## MnCo4Al2Cd [Pmmm]
AM05 results
theoretical E$_g$: 0.00 eV

## Na3SeH [Pm-3m]
HSE12 results
theoretical E$_g$: 4.16 eV

## NaLaZr$_2$O$_6$ [R3], using the NaLaTi$_2$O$_6$ cell parameters
r²SCAN results
harmonic mean of the directional hole effective masses: 1.792 m₀

## anatase (TiO$_2$), applied [001]–[110] shear of +0.75%
HSE06 results
remark: doubtful
harmonic mean of the directional hole effective masses: 1.413 m₀
measured: unstrained TiO2 (anatase, I41/amd): hole mass 0.8 m_e (298 K)

## In$_2$MnZnF$_6$ [Fm-3m], -3% [110] uniaxial strain
MACE-MPA-0 (machine-learned potential) results
elastic strain energy: 3.300 meV per atom
uniaxial stress σ (positive in tension): -2.264 GPa

## SiGeS$_4$ [I-4], -1% equibiaxial strain in (100)
SCAN results
remark: doubtful
harmonic mean of the directional hole effective masses: 1.193 m₀

## MgZnV$_2$O$_6$ [Amm2], 120° spin spiral
HSE06 results
largest atomic spin magnetic moment: 1.028 Bohr magnetons

## alpha-GeSe, +1.5% strain along [010], no Poisson relaxation
GW (G₀W₀@r²SCAN) results
theoretical lowest direct bandgap: 1.517 eV
measured: unstrained GeSe (orthorhombic layered, Pnma): smallest direct gap 1.21 eV (300 K, photoreflectance)

## MgZnTe2O8 [P2]
PBEsol results
remark: doubtful
harmonic mean of the directional hole effective masses: 4.664 m₀

## TeSe [P6$_3$mc]
PET-OMAD-S (machine-learned potential) results
relative total energy (P1 phase taken as zero): 413.1 meV per atom

## S [C2/c], under 6 GPa
r²SCAN+D3(BJ) results
cell volume per atom: 19.4 Å³/atom
measured: S (C2/c) at ambient pressure: volume 25.31 Å³/atom (163 K, diffraction)

## CoReAs$_2$ [P6$_3$/mmc]
HSE12s results
remark: doubtful: it relaxed to a cell whose proportions differ from the given one's by over 8%
theoretical E$_g$: 0.00 eV

## HfTaRu$_2$O$_8$ [C2/m]
MACE-MPA-0 (machine-learned potential) results
cell volume per atom: 11.8 Å³/atom

## Ni$_2$TaAl [P4/mmm]
PBEsol results
E$_f$: -0.45 eV/atom

## C2H4N4 [P21/c], at 1 GPa
HSE06+D3(BJ) results
theoretical lowest direct bandgap: 6.313 eV
harmonic mean of the directional hole effective masses: 5.596 m₀

## Sn$_4$GeTe$_5$ [I4]
PET-OMAD-S (machine-learned potential) results
cell volume per atom: 30.0 Å³/atom